Calculations on Ca2Mg6Zn3 (space group P-62m, no. 189) with r2SCAN yield a closest Mg–Zn contact distance of 2.68 Å and a closest Ca–Mg contact distance of 3.40 Å.

Calculations on TlNpH2F8 (space group P-1, no. 2) with r2SCAN+rVV10 yield a magnetisation μ_0M of 0.13 T.

With r2SCAN, we obtain for Sc2AuZn (space group P4/mmm, no. 123) a bulk modulus B_0 of 97 GPa.

With r2SCAN+rVV10, we obtain for NbOCl3 (niobium oxytrichloride) (space group P42/mnm, no. 136) a heat of formation of -1.97 eV atom⁻¹. In experiments on it, the formation enthalpy is -879.5 kJ/mol, or -1.823 eV/atom (298 K).

With r2SCAN+rVV10, we obtain for C14H14CdCl2N2O4 (space group P-1, no. 2) an effective mass of holes in the b direction of 1.3 m_0 and an effective hole mass along a direction tilted 9° from the c axis of 5.1 m_0.

Calculations on Zr2CoGa3 (space group Cm, no. 8) with r2SCAN yield a ⟨V_Bader⟩(Zr) of 15.0 Å³, a ⟨V_Bader⟩(Co) of 16.3 Å³ and a ⟨V_Bader⟩(Ga) of 17.8 Å³.

With r2SCAN, we obtain for SrAlSi (space group P-6m2) a heat of formation of -0.47 eV atom⁻¹.

Calculations on Ir6Zn5Sn (space group Immm, no. 71) with r2SCAN yield a ρλ product along the least favorable axis of 12.1 ×10⁻¹⁶ Ω m².

With r2SCAN, we obtain for La5Pd5Cu2 (space group C2/m, no. 12) an EFG V_zz (Cu) of 6.94 ×10²¹ V/m², a copper electric field gradient (EFG) asymmetry parameter of 0.27, an absolute value of the nuclear quadrupole coupling constant of copper of 36.9 MHz and a highest-frequency Cu NQR line of 18.7 MHz.

Calculations on ZnGaAlTe3Se (space group P1, no. 1) with r2SCAN+rVV10 yield an electron DOS effective mass of 0.42 m_0, a N_C (300 K) of 6.8e+18 cm⁻³, a gap to the next-higher conduction band of 0.59 eV, an effective hole mass of 0.56 m_0, a DOS effective mass m*_DOS (holes) of 1.4 m_0 and a N_v at room temperature of 4.2e+19 cm⁻³.

With r2SCAN, we obtain for CaAg10In2 (space group Fmmm, no. 69) a lightness in the CIE L*a*b* color space of 92, a CIELAB a* of -1, a yellowness (b*) of 4 and a CIELAB chroma of 4.

With HSE06, we obtain for VPO4 (vanadium(III) phosphate) (space group Cc, no. 9) a magnitude of the largest V magnetic moment within atomic spheres of 1.59 Bohr magnetons. In experiments on VPO4 (Cmcm), the ordered moment is 0.8 μB (for V, 2 K, neutron powder diffraction).

Calculations on Li4PdCd (space group Cmcm, no. 63) with r2SCAN yield a volume-specific absorption cross-section σ_abs/V of a small sphere in H₂O (400–700 nm) of 33 μm²/μm³ and a volume-specific absorption cross-section σ_abs/V of a small sphere in H₂O (700–1350 nm) of 2.8 μm²/μm³.

Calculations on SrAg2ZrF8 (space group Pmmm, no. 47) with r2SCAN yield an Ag 4d orbital occupancy per atom of 10, a DOS-weighted average of E − E_VBM over occupied Ag 4d states of -0.67 eV, a Zr 4d orbital occupancy per atom of 1.4, a DOS-weighted average of E − E_VBM over occupied Zr 4d states of -5.70 eV, a F 2p orbital occupancy per atom of 5.6 and a DOS-weighted average of E − E_VBM over occupied F 2p states of -4.13 eV.

Calculations on LiYbPb (space group P-6m2, no. 187) with r2SCAN yield a D(E_F) of 1.24 per eV per atom.

With r2SCAN, we obtain for YPd2Si (space group Pnma) a D(E_F) of 0.36 per eV per atom.

With r2SCAN, we obtain for TiIrAl3 (space group Pm-3m, no. 221) a Fermi-level DOS including spin-orbit effects of 0.51 per eV per atom and a cohesion energy calculated with SO coupling of 5.06 eV atom⁻¹.

With r2SCAN, we obtain for CaYRh2Ga (space group Imm2, no. 44) an EFG V_zz (Ca) of -2.58 ×10²¹ V/m², a calcium electric field gradient (EFG) asymmetry parameter of 0.22, an absolute value of the nuclear quadrupole coupling constant of calcium of 2.54 MHz, a highest-frequency Ca NQR line of 0.542 MHz, an EFG V_zz (Y) of -5.94 ×10²¹ V/m² and an yttrium electric field gradient (EFG) asymmetry parameter of 0.80.

Calculations on Zn3MnCr8Se16 (space group R3m, no. 160) with r2SCAN yield a m_e* in the ab plane of 0.60 m_0 and an electron effective mass along the c axis of 0.64 m_0.

Calculations on SrCaPb (space group Pnma, no. 62) with r2SCAN yield a hole effective mass along a of 0.17 m_0, an effective mass of holes in the b direction of 1.6 m_0 and a hole mass parallel to the c-axis of 2.0 m_0.

With r2SCAN, we obtain for Sc3C2 (space group R-3c, no. 167) a N_3d(E_F) of Sc in states/(eV·Sc atom) of 0.78 and a N_2p(E_F) of C in states/(eV·C atom) of 0.14.

With r2SCAN+rVV10, we obtain for Sn3S2Cl2 (space group C2/m, no. 12) a DOS effective mass m*_DOS (holes) of 1.1 m_0, a N_v at room temperature of 3.1e+19 cm⁻³ and an energy offset between the first and second valence bands of 0.72 eV.

Calculations on Ca2Au2Al (space group C2/m) with r2SCAN yield an average volume per atom of 23.4 Å3/atom.

Calculations on Cs2NbI4Br2 (space group I4/mmm) with r2SCAN+rVV10 yield an electron DOS effective mass of 2.4 m_0, a N_C (300 K) of 9.4e+19 cm⁻³, an energy of the next same-spin conduction band above the lowest conduction band of 0.07 eV, an effective hole mass of 6.5 m_0, a DOS effective mass m*_DOS (holes) of 5.1 m_0 and a N_v at room temperature of 2.9e+20 cm⁻³.

Calculations on TmAu2 (space group I4/mmm, no. 139) with r2SCAN yield a N_5d(E_F) of Tm in states/(eV·Tm atom) of 0.48 and a N_5d(E_F) of Au in states/(eV·Au atom) of 0.031.

Calculations on La2Ru2Si2B (space group C2/m, no. 12) with r2SCAN yield an unscreened Drude plasma energy of 2.63 eV, a minimum unscreened plasma energy over polarizations of 1.82 eV, an energy of the lowest plasmon mode of 14.90 eV, a solar absorptance of an opaque sample of 54 %, a fraction of daylight transmitted by a 10-nm-thick film of 28 % and a spectral width of the indefinite-permittivity range of 0.00 eV.

With r2SCAN, we obtain for Y12Ni6Ag (space group Im-3, no. 204) a mean net atomic charge of Y from Bader analysis of 1.22 e, a mean net atomic charge of Ni from Bader analysis of -1.85 e and a mean net atomic charge of Ag from Bader analysis of -2.21 e.

With r2SCAN, we obtain for La2Pd3AuSn4 (space group P-4m2) a heat of formation of -0.83 eV atom⁻¹.

With r2SCAN+U+rVV10, we obtain for Fe3(SO4)4·14H2O (space group P-1, no. 2) a magnetisation μ_0M of 0.28 T.

With r2SCAN+rVV10, we obtain for Y4SiPTe2 (space group P2/m, no. 10) an elastic constant C44 of 60.8 GPa, an elastic constant C55 of 59.8 GPa, an elastic constant C66 of 50.0 GPa, an elastic constant C15 of -19.0 GPa, an elastic constant C25 of 19.6 GPa and an elastic constant C35 of 0.6 GPa.

Calculations on Rb6IF12 (space group R-3, no. 148) with r2SCAN yield an average volume per atom of 24.7 Å3/atom.

With r2SCAN+rVV10, we obtain for BaGdAuSe3 (space group Cmcm, no. 63) a bulk modulus divided by modulus of rigidity of 2.04, a longitudinal acoustic velocity of 3.39 km/s, a S-wave velocity V_S of 1.85 km/s, a mean sound velocity v_m of 2.06 km/s, a Debye temperature θ_D of 205 K and a minimum lattice thermal conductivity κ_min of 0.44 W m-1 K-1.